Calculated properties

## 1T-HfS2 (P-3m1), +1.2% uniaxial strain along [1-100]
DFT-LDA results
calculated energy band gap: 0.94 eV
experiment: unstrained HfS2 (CdI2-type layered hexagonal, P-3m1): band gap = 2.01 eV (single crystal, 300 K, optical absorption)

## LaNi2PO (Cmcm)
HSE results
calculated energy band gap: 0.00 eV

## tungsten titanium carbide W2TiC3 (I4/mmm)
DFT-LDA results
calculated energy band gap: 0.00 eV

## Ca2AsF (Pmmn)
r²SCAN+D4 results
calculated energy band gap: 1.41 eV

## ordered Si1.5Ge0.5C3 (Cm)
HSE results
calculated energy band gap: 1.48 eV

## cubic scandium trifluoride
HSE results
calculated energy band gap: 8.82 eV

## cubic strontium fluoride (Fm-3m)
BEEF-vdW results
calculated energy band gap: 6.80 eV

## Ge2Se3 (R-3)
mBEEF results
calculated energy band gap: 0.00 eV
experiment: Ge2Se3 (amorphous): optical gap = 1.8 eV

## Rb3AlGa2Bi3H3 (R3)
TASK results
calculated energy band gap: 0.84 eV

## InAsS3 (C2/m), at the lattice parameters of InSbS3
TASK results
calculated energy band gap: 1.52 eV

## K4Na3LiS2Se2 (Fmm2)
DFT-LDA results
calculated energy band gap: 2.37 eV

## chalcopyrite CuGaTe2 (I-42d), +0.75% uniaxial strain along [001]
HSE results
calculated energy band gap: 1.32 eV
experiment: unstrained CuGaTe2 (chalcopyrite, I-42d): band gap = 1.18 eV